Simulation summary

[r2SCAN+U] La2CrVO6 in P21/c, no. 14: volume = 12 Å³/atom
[DFT-r2SCAN] Li6CaPb2 in P-3m1, no. 164: volume = 20 Å³/atom
[DFT-r2SCAN] CsInBr4 in I-4, no. 82: magnetic moment = 0.0 μB/atom
[r2SCAN+rVV10] (H3O)Cl·H2O in Cm, no. 8: volume = 9 Å³/atom [expt.: H5ClO2 (P21/c): volume 9.90 Å³/atom (diffraction)]
[DFT-PBE] CeScSi-type GdTiGe: volume = 22 Å³/atom [expt.: volume 21.33 Å³/atom (diffraction)]
[DFT-r2SCAN] Sr7Pd in I4/m, no. 87: volume = 48 Å³/atom
[DFT-r2SCAN] Au3Mo3Se7I7 in R3, no. 146: density = 4.68 g/cm³, cohesive energy = 3.01 eV/atom
[r2SCAN+D4] (C4H4N2)(I2) in C2/m, no. 12: density = 2.70 g/cm³, energy above competing phases = 349 meV/atom
[r2SCAN+U] NiCr2SiO6 in P-1, no. 2: volume = 10 Å³/atom
[DFT-r2SCAN] Rb2Sn2O3 in R-3m, no. 166: bulk modulus = 30 GPa
[r2SCAN+D4] NH4IO3 in R3, no. 146: magnetic moment = 0.0 μB/atom
[DFT-r2SCAN] MnRhPdAs in P4/nmm, no. 129: volume = 15 Å³/atom